Calculations on Hf$_{3}$Ir$_{5}$ (space group Pbam, No. 55) with DFT-r2SCAN yield a computed band gap of 0.00 eV. With SevenNet-l3i5 (machine-learned potential), we obtain for Lu$_{5}$Se$_{4}$O (space group I4/mmm, No. 139) a mean atomic volume of 20.9 Å³ per atom. With SG4, we obtain for Ga$_{3}$B$_{4}$As$_{4}$Sb$_{3}$ (space group R3m, No. 160) a mean density of states in a window of roughly ±0.4 eV centred on E$_{F}$ of 0.326 states/eV per atom. With evGW0@r2SCAN, we obtain for Sn$_{4}$TeS$_{7}$ (space group P3m1, No. 156) (under biaxial strain of +1.5% in the (0001) plane) a computed direct gap E$_{g}$,dir of 1.875 eV. Calculations on bcc elemental chromium (under biaxial strain of -1% in the (001) plane) with DFT (LDA) yield a mean atomic volume of 10.7 Å³ per atom. As measured, unstrained Cr (Im-3m) has a volume of 11.99 Å³/atom (diffraction). Calculations on VFe2 (space group Fd-3m) with PBEsol+SOC (remark: doubtful) yield a net magnetization of 0.30 μB per atom. With DD-r2SCANH, we obtain for Ca2B2SiO7 (space group P-421m) a computed band gap of 9.45 eV. Calculations on Sb$_{2}$TeO$_{6}$ (space group Ccce, No. 68) with DFT-HSE06 yield a computed band gap of 2.17 eV. With DFT (LDA), we obtain for FeNiCu$_{2}$ (space group I$\bar{4}$m2, No. 119) a mean atomic volume of 10.7 Å³ per atom. Calculations on ZrSn$_{2}$S$_{4}$Se$_{2}$ (space group Cm, No. 8) with rev-vdW-DF2 (remark: doubtful: the gap is so narrow that the bands may be inverted) yield an average electron effective mass of 0.49 m0. Calculations on arsenic(V) chloride (space group C2/m, No. 12) (under an applied pressure of 1 GPa) with GW (G0W0 from r2SCAN) yield a computed direct gap E$_{g}$,dir of 3.067 eV. Calculations on L-Mg$_{2}$NF with r2SCANh yield a computed band gap of 3.63 eV. With DFT-r2SCAN, we obtain for ilmenite-type calcium metastannate (under biaxial strain of -4.5% in the (0001) plane) a mean atomic volume of 12.8 Å³ per atom. Experimentally, unstrained CaSnO3 (R-3) has a volume of 13.29 Å³/atom (diffraction). Calculations on In$_{2}$NbVO$_{8}$ (space group P2, No. 3) (lattice fixed to that of In$_{2}$TaNbO$_{8}$) with DFT-PBEsol (remark: doubtful) yield a harmonic mean of the directional hole effective masses of 1.371 m0. With PET-OMAD-S (machine-learned potential), we obtain for HfWO$_{5}$ (space group C2/m, No. 12) (ε_[001] = +0.5%, uniaxial) an energy difference ΔE with respect to the unstrained lattice of 0.123 meV/atom and a longitudinal stress in uniaxial tension (+) or compression (−) of 0.575 GPa. With DFT-PBEsol, we obtain for RhAuCu$_{4}$ (space group Pmmm, No. 47) an E$_{f}$ of 0.03 eV/atom.